Computed values

Experiment gives AlH3 (Pnnm) a volume of 9.52 Å³/atom (293 K, diffraction). alpha-AlH₃ was studied in LAK, where its volume equals 8.7 Å³/atom.
Experiment gives Co3S4 (Fd-3m) a volume of 14.84 Å³/atom (diffraction). Within BEEF-vdW, spinel Co₃S₄ is found to have a volume of 15.1 Å³/atom.
Within r2SCAN meta-GGA, Li2GeO3 (Cmc21) (on the r2SCAN+rVV10 structure) is found to have an ε_inf of 2.87.
Experiment gives Ba1 O1 S1 Zn1 (Cmcm) a = 3.962, b = 12.854, c = 6.117 Å (240 K, diffraction, on the paper's own axes). Ba1 O1 S1 Zn1 (#63) was studied in BEEF-vdW, where its unit-cell edge length a equals 3.986 angstrom, its b-axis length equals 13.138 angstrom and its unit cell dimension c equals 6.196 angstrom.
Al4 Ba1 Se7 (#7) was studied in vdW-DF-cx, where its unit-cell edge length a equals 7.639 angstrom, its b-axis length equals 6.506 angstrom, its unit cell dimension c equals 14.642 angstrom and its unit-cell angle β equals 121.25 degrees.
Na2ZnGe2S6 (Cc) was studied in r2SCAN meta-GGA, where its heat of formation equals -0.85 eV atom⁻¹.
delafossite CuInO2 (R-3m) was studied in DFT (PBEsol), where its highest phonon frequency as q → 0 including the nonanalytic term equals 698 cm^-1.
Experiment gives Br9 Cs3 Sb2 (P-3m1) an optical gap of 2.66 eV (powder, exciton absorption peak). Within G₀W₀@HSE06, Br9 Cs3 Sb2 (#164) (on the r2SCAN+rVV10 structure) is found to have a calculated minimum direct band gap of 3.36 eV.
Experimentally, Ca1 O1 (Fm-3m) has an electronic permittivity of 3.28 (square of refractive index). Within revPBE, Ca1 O1 is found to have an ε_inf of 3.75.
Experimentally, Co1 P1 (Pnma) has a formation enthalpy of -35 kcal/mol, or -0.759 eV/atom (298 K). Within revPBE+D3, Co1 P1 (#62) is found to have a heat of formation of -0.78 eV atom⁻¹.
As measured, RbBr (Fm-3m) has a formation enthalpy of -389.2 kJ/mol (298 K, thermochemical table). Within r2SCAN+rVV10, rock-salt RbBr (Fm-3m) is found to have a heat of formation of -1.98 eV atom⁻¹.
In the lab, ZrFe2 (Fd-3m) shows an ordered moment of -0.32 μB (single crystal, for Zr, 4.2 K, polarized and unpolarized neutron diffraction) and an ordered moment of 1.56 μB (MgCu2 type, for Fe). Within DFT-LDA, C15 ZrFe₂ (#227) is found to have a local spin moment on Zr of 0.11 μB and a local spin moment on Fe of 1.21 μB.